Compound, Symmetry, System, experiment, Functional, Computed E_gap [eV]
(0 0 1)-oriented TiO2 surface, "Pnma, no. 62", 18.0 Å film, bulk TiO2 (phase not stated): band gap = 3.1 eV (approximate), DFT (PBEsol), 2.68
MoSTe, "P-3m1, no. 164", "sheet, 3 layers", -, hybrid DFT (HSE06), 0.53
antiferrodistortive SrTiO3, -, -, "band gap = 3.26 eV (perovskite, single crystal, 3 K, optical absorption)", HSE03, 3.11
ferroelectric LiNbO3, R3c, "(11-20) surface, 10.4 Å film", bulk LiNbO3 (R3c): band gap = 3.88 eV (UV absorption edge), DFT (PBE), 3.16
Ge2BiSb3Te8, "Pm, no. 6", -, -, rev-vdW-DF2, 0.25
(1 0 0)-oriented Ta2Se surface, "P4/nmm, no. 129", 8.4 Å film, "bulk Ta2Se (P4/nmm): band gap = 0 eV (a metal, no gap)", DFT (r2SCAN), 0.00
(10-10)-oriented 2H-GeC surface, -, "11.2 Å film, hydrogen-capped", -, DFT-LDA, 2.59
YAlO3, R-3c, -, -, DFT (PBE), 5.05